- orthorhombic Zn2TcO4 (space group C2221, no. 20): r2SCAN meta-GGA ρ 6.35 g/cm3, formation energy ΔEcp relative to the most competing phases 19 meV/atom, cohesive energy Ec 4.57 eV/atom
- orthorhombic RbFeCl3 (space group Amm2, no. 38): r²SCAN+rVV10 average volume per atom 24 Å³/atom
- tetragonal YSc2Si2 (space group P42/mnm, no. 136): r2SCAN meta-GGA theoretical E_gap 0.0 eV
- rhombohedral PbS2O6 (space group R-3, no. 148): r²SCANh theoretical E_gap 5.1 eV
- tetragonal Mn5Co8Ge3 (space group I4/mmm, no. 139): r2SCAN meta-GGA heat of formation -0.2 eV/atom
- Zr3Cu4Ge4 (space group Immm): DFT (PBE) average volume per atom 16 Å³/atom
- Fe6InAlH2 (space group Fm-3m): r2SCAN meta-GGA maximum magnetic moment on an individual atom 2.45 Bohr magnetons, magnetization 1.62 T, magnitude of the spin polarization at the Fermi level 10 %, FM stabilisation energy against the most favourable competing order 146.7 meV per magnetic atom
- monoclinic KSc(SO4)2 (space group C2, no. 5): PBE0 average volume per atom 14 Å³/atom
- tetragonal HgWO4 (space group P-421m, no. 113): r²SCANh theoretical E_gap 2.4 eV
- rhombohedral Ba2OS (space group R-3m, no. 166): HSE06 hybrid DFT theoretical E_gap 3.0 eV
- hexagonal TlMn3Te4 (space group P63/mmc, no. 194): r2SCAN meta-GGA total magnetic moment per atom 0.5 μB per atom
- orthorhombic FeNbO4 (space group Pnc2, no. 30): HSE06 hybrid DFT theoretical direct gap Eg^dir 3.67 eV; vs experiment: FeNbO4 (alloy, Pbcn): band gap 2.08 eV (photoelectrochemical spectral response)
- rhombohedral CaBr2 (space group R-3m, no. 166): HSE06 hybrid DFT theoretical direct gap Eg^dir 5.84 eV
- orthorhombic Y13Ni2Zn3 (space group Immm, no. 71): the learned potential PET-OMATPES, at its own relaxed structure and not DFT's volume V after geometry optimisation with a machine-learned force field 27.17 Å³/atom, formation energy ΔEf with structures relaxed and evaluated by a machine-learned interatomic potential -0.197 eV/atom, machine-learned force field energy above the hull of competing phases at MLFF-optimised geometries 46 meV/atom
- monoclinic ScIBr (space group P21/m, no. 11): r²SCAN+rVV10 ρ 4.49 g/cm3, formation energy ΔEcp relative to the most competing phases 1 meV/atom, cohesive energy Ec 3.92 eV/atom
- NbTeBr3 (space group P2/c), start: r²SCAN: GW (G0W0@r²SCAN) theoretical E_gap 1.7 eV
- rhombohedral BaMg(CO3)2 (space group R-3, no. 148): r²SCAN+rVV10 theoretical E_gap 4.8 eV
- tetragonal K2SnTe5 (space group I4/mcm, no. 140): r2SCAN meta-GGA ρ 4.16 g/cm3, formation energy ΔEcp relative to the most competing phases 102 meV/atom, cohesive energy Ec 2.58 eV/atom; vs experiment: K2SnTe5 (tetragonal, I4/mcm): density 5.08 g/cm³ (direct density measurement)
- CsLiMoO4 (space group F-43m): HSE06 hybrid DFT average volume per atom 21 Å³/atom
- orthorhombic NbO2 (space group Pbca, no. 61): r2SCAN meta-GGA ρ 5.93 g/cm3, cohesive energy Ec 6.81 eV/atom, Fermi-level density of states 0.044 per eV per atom; vs experiment: NbO2 (tetragonal, I41/a): density 5.9 g/cm³ (theoretical density), cohesive energy 6.9272 eV per atom (0 K)
- cubic NiRhZn2 (space group Fm-3m, no. 225): r2SCAN meta-GGA average volume per atom 12 Å³/atom
- tetragonal SrHBr (space group P4/nmm, no. 129): HSE06+D3 total magnetic moment per atom 0.0 μB per atom
- cubic YF3 (space group Pm-3m, no. 221): r²SCAN+rVV10 heat of formation -4.4 eV/atom; vs experiment: YF3 (orthorhombic, Pnma): formation enthalpy -410.7 kcal/mol, or -4.452 eV/atom (298 K)
- cubic Ba3AsI3 (space group P213, no. 198): r²SCAN+rVV10 heat of formation -1.8 eV/atom
- tetragonal RaBaBr4 (space group P4/mmm, no. 123): HSE06 hybrid DFT theoretical E_gap 5.6 eV
- tetragonal Ti3Fe2H2 (space group I4/mmm, no. 139): r2SCAN meta-GGA (remark: the magnetic order is undecided) total magnetic moment per atom 0.0 μB per atom
- Li5SmZn2 (space group P4/mmm): r2SCAN meta-GGA (remark: 4f moments left out) total magnetic moment per atom 0.0 μB per atom
- RbKPd2F6 (space group Fm-3m): r²SCAN linear response linear-response magnon bandwidth W 377 meV, Curie-Weiss temperature from linear response -1024 K, magnon velocity from linear response 142.5 km s⁻¹
- trigonal Ni2B6O11 (space group P3121, no. 152): r²SCAN+U theoretical direct gap Eg^dir 3.67 eV
- trigonal Sc2O2S (space group P-3m1, no. 164): r2SCAN meta-GGA ρ 3.79 g/cm3, formation energy ΔEcp relative to the most competing phases 7 meV/atom
- rhombohedral Rb5InPb8 (space group R-3m, no. 166): r²SCAN+rVV10 bulk modulus B 17 GPa
- RbMn4AsTe3 (space group Cmcm): r²SCAN+rVV10 maximum magnetic moment on an individual atom 4.04 Bohr magnetons, magnetization 0.00 T, FM stabilisation energy against the most favourable competing order -381 meV per magnetic atom